Calculated properties

NiCu2 (I4/mmm) by r²SCAN (remark: doubtful) → electronic DOS in a window of about ±0.2 eV centered on the Fermi energy 0.534 states/eV per atom
hcp Os by GGA-PBEsol → electronic DOS in a window of about ±0.2 eV centered on the Fermi energy 0.580 states/eV per atom, average Fermi velocity 8.055 10⁵ m/s
HfTiAg (I4mm), +0.5% biaxial strain in the (100) plane by LDA → electronic DOS in a window of about ±0.2 eV centered on the Fermi energy 0.534 states/eV per atom, average Fermi velocity 3.937 10⁵ m/s
orthorhombic TiZr₂TaSi₄ (Pmm2, No. 25), +2.4% uniaxial strain parallel to [010] by GGA-PBE → electronic DOS in a window of about ±0.2 eV centered on the Fermi energy 0.531 states/eV per atom, total energy per atom referenced to zero strain 3.752 meV per atom, σ_uniaxial (tensile > 0) 3.100 GPa
cubic Laves phase YIr₂, +0.5% (001) biaxial strain by PBE+rVV10L → electronic DOS in a window of about ±0.2 eV centered on the Fermi energy 0.610 states/eV per atom
monoclinic ordered CoNiGe₀.₅Si₁.₅ (Pm, No. 6), -4.5% (100) biaxial strain by GGA-PBE → electronic DOS in a window of about ±0.2 eV centered on the Fermi energy 0.395 states/eV per atom
Ag (Fm-3m) by r²SCAN → electronic DOS in a window of about ±0.2 eV centered on the Fermi energy 0.257 states/eV per atom, average Fermi velocity 14.74 10⁵ m/s, Hill-averaged shear modulus GH 29.47 GPa, Young's modulus (Voigt–Reuss–Hill average) 80.77 GPa, elastic stiffness c11 124.6 GPa, elastic stiffness c12 93.47 GPa; vs measured: shear modulus 28 GPa (fcc), Young's modulus 76 GPa (fcc, annealed), C11 124 GPa (A1, single crystal, 298 K, adiabatic), C12 93.67 GPa (300 K, adiabatic)
hexagonal GaCrP (P6̄2m, No. 189), +0.8% uniaxial strain parallel to [11̄00] by GGA-PBEsol → electronic DOS in a window of about ±0.2 eV centered on the Fermi energy 0.787 states/eV per atom, spin polarization ratio near the Fermi energy -3.49 %, maximum local spin moment 0.579 μB, total energy per atom referenced to zero strain 0.126 meV per atom, σ_uniaxial (tensile > 0) 0.165 GPa
trigonal MnCdTe₂ (P3̄m1, No. 164) by GGA-PBEsol → electronic DOS in a window of about ±0.2 eV centered on the Fermi energy 0.432 states/eV per atom, average Fermi velocity 3.765 10⁵ m/s, spin polarization ratio near the Fermi energy -5.69 %, maximum local spin moment 4.108 μB
fluorite-type NiSi₂, +1.2% uniaxial strain parallel to [001] by LDA → electronic DOS in a window of about ±0.2 eV centered on the Fermi energy 0.303 states/eV per atom, average Fermi velocity 6.971 10⁵ m/s
cubic ScSn₃As₄ (Pm3̄m, No. 221) by LDA → electronic DOS in a window of about ±0.2 eV centered on the Fermi energy 0.257 states/eV per atom, Hill-averaged shear modulus GH 44.13 GPa, Young's modulus (Voigt–Reuss–Hill average) 112.1 GPa, elastic stiffness c11 192.8 GPa, elastic stiffness c12 25.61 GPa, elastic stiffness c44 27.93 GPa
Al3Zn (Pm-3m) by AM05 → electronic DOS in a window of about ±0.2 eV centered on the Fermi energy 0.354 states/eV per atom, average Fermi velocity 14.59 10⁵ m/s
cubic BaSrFeBiSe₆ (F4̄3m, No. 216) by GGA-PBEsol → electronic DOS in a window of about ±0.2 eV centered on the Fermi energy 0.856 states/eV per atom, spin polarization ratio near the Fermi energy -17.37 %, maximum local spin moment 2.541 μB
SiC (Pmma) by r2SCAN+D4 → electronic DOS in a window of about ±0.2 eV centered on the Fermi energy 0.187 states/eV per atom, average Fermi velocity 8.592 10⁵ m/s
rhombohedral Ca₂Hg₃Sn (R3̄m, No. 166) by GGA-PBE (remark: doubtful: the k-mesh, or the interpolation on it, may be too coarse) → electronic DOS in a window of about ±0.2 eV centered on the Fermi energy 0.486 states/eV per atom
ω-Nb (P6/mmm, No. 191) by r²SCAN → electronic DOS in a window of about ±0.2 eV centered on the Fermi energy 0.881 states/eV per atom, average Fermi velocity 4.996 10⁵ m/s
cubic RhGe (Pm3̄m, No. 221) by SCAN → electronic DOS in a window of about ±0.2 eV centered on the Fermi energy 1.055 states/eV per atom, average Fermi velocity 3.790 10⁵ m/s
ordered Hf₀.₇₅Ti₀.₂₅SeTe, 2D sheet by PBE+SOC → electronic DOS in a window of about ±0.2 eV centered on the Fermi energy 0.241 states/eV per atom
rhombohedral NaAg₄Sb₂ (R3̄m, No. 166) by GGA-PBE → electronic DOS in a window of about ±0.2 eV centered on the Fermi energy 0.292 states/eV per atom
Nb₂CSb MAX phase (P6₃/mmc, No. 194) by WC → electronic DOS in a window of about ±0.2 eV centered on the Fermi energy 0.557 states/eV per atom
tetragonal Al₂PN (P4̄m2, No. 115) by GGA-PBE (remark: doubtful) → electronic DOS in a window of about ±0.2 eV centered on the Fermi energy 0.082 states/eV per atom
BaSrPd4Sb4 (C2/m), on the lattice of BaSrPd4As4 by GGA-PBE → electronic DOS in a window of about ±0.2 eV centered on the Fermi energy 0.384 states/eV per atom
LaGa2 (P6/mmm) by revTPSS → electronic DOS in a window of about ±0.2 eV centered on the Fermi energy 0.533 states/eV per atom, average Fermi velocity 4.793 10⁵ m/s
ZrNiAl-type YPdAl by r²SCAN → electronic DOS in a window of about ±0.2 eV centered on the Fermi energy 0.691 states/eV per atom